Simulation summary

According to DFT (PBEsol), L10 CoPt (parallel spin alignment) has a magnetic moment per atom of 1.09 μB per atom. Experimentally, CoPt (P4/mmm) has a net moment of 1.2 μB/atom.
At the r2SCAN meta-GGA level, beta-copper(II) pyroarsenate (uniaxial [001] strain of +1.6%) shows a magnetic moment per atom of 0.18 μB per atom.
At the TM level, CrWN2 (space group Cm) (-2.25% biaxial strain in the (001) plane) shows a magnetic moment per atom of 0.00 μB per atom.
At the DFT-LDA level, UCo$_2$Ge$_2$ (space group I4/mmm) shows a magnetic moment per atom of 0.46 μB per atom.
According to LAK, CsVAs$_2$O$_7$ (space group C2) (biaxially strained by +4.5% in the (010) plane) has a magnetic moment per atom of 0.18 μB per atom.
According to vdW-DF-cx, Fe$_5$Zn (space group Cmmm) has a magnetic moment per atom of 1.85 μB per atom.
At the DFT (PBEsol) level, CuCo2Ni (space group I-4m2) shows a magnetic moment per atom of 0.95 μB per atom.
According to DFT (PBEsol), CrHfF$_6$ (space group I4/mmm) (pressurized to 6 GPa) has a magnetic moment per atom of 0.50 μB per atom.
At the DFT-LDA level, MnPtSe$_3$S (space group Pm) (↑↑↓ spin order) shows a magnetic moment per atom of 0.14 μB per atom.
At the DFT (PBEsol) level, LuVNO (space group P4/mmm) ((001) biaxial strain, ε$_∥$ = +4.5%, ε$_⊥$ = 0) shows a magnetic moment per atom of 0.00 μB per atom.
At the WC level, AgRuNi$_2$C (space group P4/mmm) (with the lattice vectors of MgRuNi$_2$C) (remark: doubtful) shows a magnetic moment per atom of 0.00 μB per atom.
At the BLYP level, Lu2IrCo (space group P4/mmm) shows a magnetic moment per atom of 0.10 μB per atom.
At the DFT (PBEsol) level, CaUSi$_4$ (space group Cm) (remark: not the ground state) shows a magnetic moment per atom of 0.34 μB per atom.
At the r2SCAN meta-GGA level, VMnFeGa (space group F-43m) (remark: doubtful) shows a magnetic moment per atom of 1.09 μB per atom. Measurements on VMnFeGa (alloy, disordered L2_1-type Heusler, Fe/Mn mixed 50:50, Fm-3m) find a saturation moment per atom of 0.23 μB (5 K, isothermal magnetization).
According to mBEEF, MgLa$_2$CrO$_6$ (space group R-3) has a magnetic moment per atom of 0.20 μB per atom.
According to r2SCAN meta-GGA, Re$_3$Fe$_2$Co$_3$ (space group Pm) (remark: doubtful) has a magnetic moment per atom of 0.15 μB per atom.